- rhombohedral F6 Na8 S1 (R-3): r²SCAN (remark: doubtful) hole mass (harmonic mean over directions) 8.925 m_e
- AgSn2Bi3 (Cc): PET-MAD-S 1.6 (machine-learned potential) volume 37.6 Å³ per atom
- Nb2PtNi (I4/mmm): r²SCAN resistivity from phonons at 300 K (in the basal plane) 13.47 μΩ cm, resistivity from phonons at 300 K (along c) 12.15 μΩ cm, electron-phonon coupling constant λ 0.423, electrons' mean free path at 300 K 6.706 nm
- trigonal Al2 As6 Ga1 In3 (P3m1): r²SCAN hole mass (harmonic mean over directions) 0.158 m_e
- tetragonal Ag2 Mg1 S4 Sn1 (P-42m), (001) biaxial strain, ε = -1%: rVV10 energy relative to the unstrained cell 0.694 meV/atom, mean in-plane stress, positive in tension -0.464 GPa
- monoclinic Al1 Ga1 In2 P4 (Cm), ε_biax = -3.6% in the (100) plane, all other strains zero: r²SCAN static dielectric constant 10.9
- Pb2Mg2S3Se (R-3m): r²SCAN formation energy -1.10 eV per atom
- trigonal Br6 Rb1 Sc1 Zn1 (P312): GGA-PBEsol calculated smallest direct gap 2.887 eV
- rhombohedral Cl6 K1 Re1 (R-3): rev-vdW-DF2 (remark: doubtful: it includes the strain energy of another functional's geometry) formation energy -1.11 eV per atom
- V2AgPd5 (I4/mmm): LDA (remark: not the ground state) calculated band gap 0.00 eV
- orthorhombic Au2 P1 Rb1 Se4 (I222): r²SCAN electron effective mass 0.74 electron masses
- Mg5Se2Te3 (I-4m2), -1.6% uniaxial strain along [001]: r²SCAN lowest optical phonon at the zone centre (negative if imaginary) 43.00 cm⁻¹, mean electronic relative permittivity 4.747, long-wavelength refractive index (mean over directions) 2.179, birefringence (extraordinary less ordinary index) -0.002
- trigonal Pb2 Se3 Sn1 (P-3m1): GGA-PBEsol calculated band gap 0.00 eV; vs measured: Pb2 Se3 Sn1 (alloy, Fm-3m): band gap 0.1 eV (film, doped, 2 K, infrared Landau-level magneto-spectroscopy)
- orthorhombic Bi1 F2 S2 Sb1 (Pmn2_1): rVV10 volume 19.4 Å³ per atom
- orthorhombic Ni1 Ru1 W2 (Pmm2), uniaxial strain ∥ [001]: +1%: GGA-PBEsol lowest optical phonon at the zone centre (negative if imaginary) 81.14 cm⁻¹
- tetragonal N1 O5 V1 (P4/nmm): r²SCAN (remark: doubtful: it includes the strain energy of another functional's geometry) formation energy -0.98 eV per atom